DFT results

Na₆CrNi₅O₁₂ (space group #2); PBE+U; net magnetic moment μ 0.33 Bohr magnetons per atom
SrYMg₄Pt₂ (space group #38), -1% uniaxial deformation along [100]; HSE; electronic DOS in a window of about ±0.2 eV centered on the Fermi energy 0.465 states/eV per atom
SrMoO₃ (space group #74), under +2.25% shear between [100] and [001]; r²SCAN; average distance from each atom to its closest neighbor 2.130 angstrom; distance from oxygen to the closest atom in its first coordination shell 1.967 angstrom; longest center-to-vertex distance in the O coordination polyhedron 2.008 angstrom
Bi₂AsS₂ (space group #12); r²SCAN; strong-absorption edge at α = 10 × 10⁴ cm⁻¹ 1.590 eV; optical reflectivity at a wavelength of 589 nm 40.92 %; index of refraction at 589 nm 4.380; k at 589 nm 0.844; index of refraction at 193 nm 0.944; k at 193 nm 2.203
C₅H₁₂O₄ (space group #82), 6 GPa; HSE06+D3; atomic volume 6.2 Å^3/atom [experimental value: C5H12O4 (I-4) at ambient pressure: volume 7.49 Å³/atom (15 K, diffraction)]
Li₂MgTiS₄ (space group #82); r²SCAN; harmonic mean of the directional hole effective masses 1.545 m₀
HfMo₂Se₂Te₄ (space group #156); rVV10; ΔHf -0.47 eV atom⁻¹
RbNiO₆I (space group #149); r²SCAN; strong-absorption edge at α = 10 × 10⁴ cm⁻¹ 1.939 eV; index of refraction at 589 nm 3.046; k at 193 nm 0.603
B1 YSe; rSCAN; atomic volume 23.8 Å^3/atom [experimental value: volume 23.76 Å³/atom (diffraction)]
Ga₂F₃ (space group #12); r2SCAN-L; electron effective mass 0.66 m₀
α-YSF (space group P4/nmm); G0W0+BSE; median optical transition energy E_med 7.376 eV
Sc₂CdGa₂ (space group #127); SevenNet-l3i5 (machine-learned potential); shear modulus (VRH average) 26.31 GPa; modulus of elasticity (Hill average) 71.04 GPa; second-order elastic constant C11 112.5 GPa; second-order elastic constant C12 60.64 GPa; second-order elastic constant C13 69.61 GPa; second-order elastic constant C33 89.70 GPa